GGA-PBEsol predicts that Ag2PO4 [Fddd] has an average volume per atom of 13.1 Å^3/atom. MACE-MPA-0 (machine-learned potential) gives CuHf2Ge [P2_1/m, No. 11] an average volume per atom of 17.6 Å^3/atom. HSE gives VCa2O4 [Pbam, No. 55] an average volume per atom of 11.8 Å^3/atom. r²SCAN gives Sn2Ni4Sr [I4/mcm, No. 140] an average volume per atom of 16.9 Å^3/atom. PET-OMAD-S (machine-learned potential) gives Ta4HfC2N2 [C2/m, No. 12] an average volume per atom of 11.9 Å^3/atom. r²SCAN predicts that AgPdLaMg [R3m, No. 160] has an average volume per atom of 22.9 Å^3/atom. PET-OMat-S+D3(BJ) (machine-learned potential) predicts that Mo4WS10 [Cm, No. 8] has an average volume per atom of 17.5 Å^3/atom. GGA-PBEsol gives NbRbCsCl4Br2 [I-4m2, No. 119] an average volume per atom of 29.9 Å^3/atom. r²SCAN gives Pt9Pd3Nb4 [Cm, No. 8] an average volume per atom of 15.6 Å^3/atom. r²SCAN predicts that Y3Pt2Ni [P4/mmm] has an average volume per atom of 20.5 Å^3/atom. SevenNet-l3i5 (machine-learned potential) predicts that Rh2O3(II)-type Ga2O3 has an average volume per atom of 9.8 Å^3/atom. In experiments on Ga2O3 (C2/m), the volume is 10.44 Å³/atom (273 K, diffraction). PET-MAD-S 1.6 (machine-learned potential) gives In3Hg2Ag3Te2Se6 [P1, No. 1] an average volume per atom of 29.7 Å^3/atom.